{"compound": "Bi4S3Se3", "space_group": "Pmc21", "method": "DFT-r2SCAN", "mean atomic volume [Å³ per atom]": 27.6}
{"compound": "SrPdGe3", "space_group": "Fmm2, No. 42", "method": "DFT-PBEsol", "mean atomic volume [Å³ per atom]": 20.2}
{"compound": "CeIr2Sn2", "space_group": "P4/nmm, No. 129", "method": "SevenNet-0 (machine-learned potential)", "mean atomic volume [Å³ per atom]": 21.8, "lab value": "volume = 20.33 Å³/atom (diffraction)"}
{"compound": "RhCuAl", "space_group": "Fmmm, No. 69", "method": "DFT-r2SCAN", "mean atomic volume [Å³ per atom]": 15.8}
{"compound": "CdInGaSe2Te2", "space_group": "C2", "method": "DFT-r2SCAN", "mean atomic volume [Å³ per atom]": 31.5}
{"compound": "HgZnSeTe", "space_group": "Pmn2_1, No. 31", "method": "r2SCAN+SOC", "mean atomic volume [Å³ per atom]": 28.4}
{"compound": "SnSeCNF", "space_group": "Pnma, No. 62", "method": "rev-vdW-DF2", "mean atomic volume [Å³ per atom]": 20.5}
{"compound": "Ti2NbMoC4", "space_group": "R-3m, No. 166", "method": "DFT-r2SCAN", "mean atomic volume [Å³ per atom]": 10.4}
{"compound": "In4AlGa3N2As6", "space_group": "Cm, No. 8", "method": "DFT-PBEsol", "mean atomic volume [Å³ per atom]": 21.7}
{"compound": "rock-salt ScAs", "method": "DFT-r2SCAN", "mean atomic volume [Å³ per atom]": 20.5, "lab value": "volume = 20.39 Å³/atom (diffraction)"}
{"compound": "HfZrVS6", "space_group": "Cm, No. 8", "method": "rVV10", "mean atomic volume [Å³ per atom]": 21.4}
{"compound": "RbNaCuAs", "space_group": "Ama2, No. 40", "method": "DFT-PBEsol", "mean atomic volume [Å³ per atom]": 26.0}